Crystal  Space group  System  Method  Remark  Result  measured
Sn2Se3  R-3m  -  r2SCAN, for the best-conducting or the mean polarisation  above a zero of ε1 at 1.36 eV that is too damped to count  energy of the lowest plasmon for the best-conducting or the mean polarisation 16.89 eV  -
Ba15SrBi8Al8O48  R3m  -  DFT (r2SCAN)  -  formation energy -2.40 eV/atom  -
PrNi12B6  Cmc2_1  -  DFT (r2SCAN)  4f moments left out  net magnetic moment 0.00 μB/atom  -
tetragonal BiOI  -  -  DFT (r2SCAN)  -  calculated band gap 1.88 eV  band gap 1.8 eV (PbFCl type, approximate)
Ti3VMoC5  R3m  -  isotropic Eliashberg theory in PBEsol  -  superconducting temperature by isotropic Eliashberg theory 3.4 K  -
CsInSb4  Pnma  temperature: 600, bands: hse06, carriers: electrons, doping: 19  strained cells' levels (r2SCAN, without spin-orbit coupling)  -  electrons' deformation potential 3.6 eV  -
Ge2Te3  P-31m  temperature: 600, bands: hse06, carriers: electrons, doping: 19  AMSET without the carriers' screening of phonons (r2SCAN's bands fitted to HSE06's, with spin-orbit coupling)  -  Seebeck coefficient with 10¹⁹ electrons per cm³ at 600 K by AMSET -290 μV/K  -
ordered ZnSiSb0.5As1.5  C2  -  DFT (r2SCAN)  -  calculated band gap 1.03 eV  -
CuNb3O8  P2_1/c  -  hybrid DFT (HSE06)  -  calculated least direct gap 1.86 eV  smallest direct gap 1.45 eV (powder, optical absorption edge)
Cr2RuO6  P4_2/mnm  -  r2SCAN+U  -  net magnetic moment 0.22 μB/atom  -
FeCo6Cu (110) surface  Fm-3m  -  DFT (r2SCAN)  -  surface energy 2.51 J/m2  -
Ti3ON (0001) surface  R-3  -  DFT (r2SCAN)  -  work function 4.41 eV  -
NaCa2GdFe4Ti8O24  Pmm2  -  r2SCAN+U, with HSE06's ε∞  -  highest vibration at Γ, with the longitudinal shift 807 cm⁻¹; largest principal refractive index 2.36  -
K2NaAlBi2  Ibam  -  r2SCAN+rVV10  -  density 4.50 g/cm³; cohesive energy 2.46 eV/atom  -
LiBaMgGaGeN4  P2/m  -  hybrid DFT (HSE06)  -  calculated least direct gap 2.48 eV  -
HgAl2SiAs4  I-4  -  r2SCAN+rVV10  -  formation energy -0.29 eV/atom  -